trigonal SeTeZn2 [P3m1, #156], +1% equibiaxial strain in (0001) by HSE06@PBE → theoretical bandgap energy 1.4 eV [lab value: unstrained ZnSe0.5Te0.5 (alloy, F-43m): band gap = 2.12 eV]
orthorhombic C2WZr [Pmm2, #25] by PET-MAD-S 1.6 (machine-learned potential) → atomic volume 12 A^3/atom
rhombohedral AgAsClNi [R3m, #160], +1.5% equibiaxial strain in (0001) by vdW-DF-cx → density of states within about 0.2 eV of the Fermi energy 0.711 states/eV per atom, average Fermi velocity 2.661 10⁵ m/s, energy relative to the unstrained structure 2.680 meV per atom, mean in-plane stress (negative in compression) 1.312 GPa
otavite (CCdO3) by CHGNet 0.3.0 (machine-learned potential) → K_0 81 GPa [lab value: bulk modulus = 97 GPa (calcite structure, powder, 300 K, high-pressure energy-dispersive XRD)]
hexagonal HfN2Nb [P-6m2, #187] by SCAN → theoretical bandgap energy 0.0 eV
cubic RuW7 [Im-3m, #229], -0.8% strain applied along the [111] axis by PBEsol → a-axis length 6.270 Å, calculated density 18.70 g/cm³, mean nearest-neighbour distance 2.696 Å, distance from tungsten to the closest atom in its first coordination shell 2.696 Å, largest W–ligand distance in the first coordination shell 2.721 Å, average strain perpendicular to the loading direction 0.240 %
rhombohedral CrF3 [R-3c, #167], +3.6% equibiaxial strain in (0001) by PBEsol → atomic volume 12 A^3/atom
monoclinic CoPd3 [C2/c, #15] by PET-OMat-S (machine-learned potential) → atomic volume 14 A^3/atom